Task: estimate the MS1 result for phosphorus incorporated on the nitrogen sublattice (next to 3 Mg and 3 Ta) in Mg4Ta3MnN8 [R-3m, no. 166] (substituted fraction x = 1/16).
Answer: DOS within ~0.4 eV of EF 0.252 states/eV per atom, degree of spin polarisation around EF -26.09 %, total magnetic moment per cell 2.574 Bohr magnetons and maximum site-projected spin moment 1.613 Bohr magnetons

Q: What does hybrid DFT (HSE06) give for antimony incorporated on the selenium sublattice (next to 4 La and 1 Se) in lanthanum diselenide [C2/m, no. 12] (substituted fraction x = 1/16)?
A: The calculated maximum gap around the Fermi energy is 0.894 eV, the calculated energy separation between the highest filled and lowest empty states is 0.359 eV, the total magnetic moment per cell is 0.999 Bohr magnetons and the maximum site-projected spin moment is 0.406 Bohr magnetons.
As measured, LaSe2 (P21/c) has a band gap of 1.06 eV (film, optical transmission).

Q: What does SevenNet-l3i5 (machine-learned potential) give for Mg2MnPd3 [P-3m1, no. 164] (remark: not the ground state)?
A: The formation energy is -0.57 eV per atom.

Q: What does hybrid DFT (HSE06) give for lead incorporated on the tin sublattice (site 2 of 3) in Ca2RhIr3Sn4 [C222, no. 21] (substituted fraction x = 1/12)?
A: The substitution energy is 1.03 eV.

Q: What does DFT (r2SCAN) give for a film, in (0001) orientation, of Cr3N2 (≈7 Å thick, N → C substitution at the outermost N sites)?
A: The DOS within ~0.2 eV of EF is 0.912 states/eV per atom.

Q: What does optB88-vdW give for a neutral missing palladium atom (site 2 of 3) in Sr2CaPd4Sb3 [P-4m2, no. 115] (cell size N_atoms = 30)?
A: The DOS within ~0.4 eV of EF is 0.468 states/eV per atom.

Task: estimate the hybrid DFT (HSE06) result for a neutral germanium antisite on the palladium site in La2PdGe2 [C2/m, no. 12] (cell size N_atoms = 30).
Answer: DOS within ~0.4 eV of EF 0.444 states/eV per atom

Task: estimate the SCAN result for CuAg2InTiSe4 [P-42m, no. 111].
Answer: formation energy -0.52 eV per atom